First-principles data

Pt3PdSi4 in Cc by DFT-PBEsol → enthalpy of formation -0.72 eV per atom
Bi2NiZr6 in P-62m by hybrid DFT (HSE06) → density of states within about 0.2 eV of the Fermi energy 0.527 states/eV per atom
K3SeF in Pm-3m by DFT-PBEsol → elastic stiffness c44 12.09 GPa, isotropic Poisson ratio (VRH) 0.241, isotropic aggregate VP 4.108 km/s, speed of sound (shear waves, polycrystal) 2.401 km/s, Debye characteristic temperature from elastic data 267.2 K
ZrP2O6H2 in P-3m1 by HSE06+D3(BJ) → average volume per atom 12.3 Å3/atom [measured: volume = 12.89 Å³/atom (diffraction)]